DFT results

Q: What does r²SCAN give for HoAgCdZn in F-43m, No. 216 (remark: 4f moments left out)?
A: The magnetic moment per atom is 0.0 Bohr magnetons per atom.

Q: What does r2SCAN+rVV10 give for Sillén-type BaBiO2Br in Cmcm, No. 63?
A: The magnetic moment per atom is 0.0 Bohr magnetons per atom.

Q: What does r²SCAN give for Li16Sr6AgSi6 in Fm-3m, No. 225?
A: The largest local moment is 0.05 Bohr magnetons, the μ0M is 0.02 T and the absolute DOS spin polarization at EF is 57 %.

Task: estimate the r²SCAN result for H-phase Ti2AlC.
Answer: e-ph-limited resistivity at 300 K, minimised over current direction 8.45 micro-ohm cm

Q: What does r²SCAN give for BiCl3 in Pnma?
A: The crystallographic density Dx is 4.72 g cm⁻³ and the crystal binding energy relative to isolated atoms is 2.68 eV per atom.
Experiment gives BiCl3 (Pna21) a cohesive energy of 951.2 kJ/mol, or 2.465 eV per atom (298 K, standard enthalpy of atomisation). Experiment gives BiCl3 (phase not stated) a density of 4.7 g/cm³ (298 K).

Task: estimate the r²SCAN result for LiPtAg in F-43m, No. 216.
Answer: magnetic moment per atom 0.0 Bohr magnetons per atom

Task: estimate the GGA-PBEsol result for VPtAl in F-43m, No. 216.
Answer: ΔHf -0.5 eV per atom

Task: estimate the r²SCAN result for NaSb(PO4)2 in R-3, No. 148.
Answer: calculated Eg 4.0 eV

Q: What does r2SCAN+rVV10 give for CdTlSb in P63/mmc, No. 194?
A: The average volume per atom is 30 Å³ per atom.
In the lab, CdTlSb (Pnma) shows a volume of 28.34 Å³/atom (diffraction).

Q: What does r²SCAN give for CuAlSi2P4 in I-4, No. 82?
A: The magnetic moment per atom is 0.0 Bohr magnetons per atom.

Task: estimate the r²SCAN result for Rb4Ta3SbO12 in R-3m, No. 166.
Answer: magnetic moment per atom 0.0 Bohr magnetons per atom

Q: What does r2SCAN+rVV10 give for K2ZnSn2Se6 in P4/ncc?
A: The ΔHf is -0.9 eV per atom.